GGA-PBE gives hexagonal La2O3 in P-3m1 (+2% uniaxial strain along [0001]) an average lateral strain of -0.478 %. PBE0@PBE predicts that InGa<sub>2</sub>Al<sub>3</sub>N<sub>6</sub> (indium gallium aluminum nitride) in P3m1 (-1% uniaxial strain along [0001]) has a calculated band gap of 3.14 eV. rev-vdW-DF2 gives a sheet of Ge<sub>2</sub>SeTe (+2% biaxial strain in its plane) an EA of 3.95 eV. PET-OMAD-S (machine-learned potential) gives wurtzite ZnTe in P63mc a mean atomic volume of 28.0 Å³/atom. In the lab, it shows a volume of 27.59 Å³/atom (diffraction).